Calculated properties

Cu2Co5Ni (space group P4/mmm) by DFT-PBEsol -> mean atomic volume 10.6 A^3/atom
TiMo3Co8 (space group P-4m2) by PET-OMat-S (machine-learned potential) -> E_f -0.05 eV per atom
Sn2HgSeTe2 (space group P-3m1), -1.5% biaxial strain in the (0001) plane by WC -> mean density of states in a window of roughly ±0.2 eV centred on EF 0.445 states/eV per atom
CdCuAl4O8 (space group F-43m) by vdW-DF (remark: doubtful) -> mean density of states in a window of roughly ±0.4 eV centred on EF 0.248 states/eV per atom, spin polarization ratio near the Fermi energy -71.75 %
KInP2O7 (space group C2) by MACE-MPA-0 (machine-learned potential) -> mean atomic volume 16.8 A^3/atom [experimental value: KInP2O7 (P21/c): volume 14.16 Å³/atom (293 K, diffraction)]
ScTaO4 (space group I-4m2), +1.5% uniaxial strain along [100] by AM05 -> hole conductivity effective mass (directional harmonic mean) 2.113 m₀, strain-induced change in total energy 2.879 meV/atom, axial stress under uniaxial loading (tensile positive) 4.658 GPa
CoNi4Si10 (space group R-3m) by MACE-MPA-0 (machine-learned potential) -> min. optical phonon freq. at Γ (imag. as negative) 58.30 cm⁻¹
rutile-type ZrO2 (space group P42/mnm), +3.6% biaxial strain in the (001) plane, other dimensions held by DFT-PBEsol -> min. optical phonon freq. at Γ (imag. as negative) 110.6 cm⁻¹
CrFe3O6 (space group R3) by CHGNet 0.3.0 (machine-learned potential) -> GH 53.87 GPa, VRH Young's modulus 143.1 GPa, elastic stiffness c11 222.4 GPa, elastic stiffness c12 117.7 GPa, elastic stiffness c13 98.00 GPa, elastic stiffness c33 186.0 GPa
rock-salt TaC (space group Fm-3m), at 3 GPa by DFT-PBEsol -> bulk modulus K 359 GPa [experimental value: TaC (rock salt, Fm-3m) at ambient pressure: bulk modulus 283 GPa (single crystal, from measured single-crystal elastic constants)]
W3VS8 (space group P-6m2), -2.25% biaxial strain in the (0001) plane by PBE+D3(BJ) -> lattice parameter a 3.080 Å, unit cell dimension c 24.15 Å, density 7.191 g/cc, average distance from each atom to its closest neighbor 2.376 Å, smallest first-neighbour distance of vanadium 2.325 Å, distance from V to its farthest first-shell neighbor 2.325 Å
Ti2Ta2Ru5Al (space group Amm2), -1% uniaxial strain along [001] by DFT-r2SCAN -> mean atomic volume 14.7 A^3/atom
rutile SnO2, +1% biaxial strain in the (001) plane by PBE+D3(BJ) -> mean atomic volume 12.5 A^3/atom [experimental value: unstrained SnO2 (P42/mnm): volume 11.91 Å³/atom (diffraction)]
CsRbCa2I6 (space group P4/mmm) by PET-OMat-S+D3(BJ) (machine-learned potential) -> mean atomic volume 45.4 A^3/atom
MnV2O6 (space group C2/m), at 16 GPa by PBE+U -> net magnetic moment μ 0.56 μB/atom
Ca3CdCu2O6 (space group P2/m) by DFT-r2SCAN -> mean density of states in a window of roughly ±0.4 eV centred on EF 0.132 states/eV per atom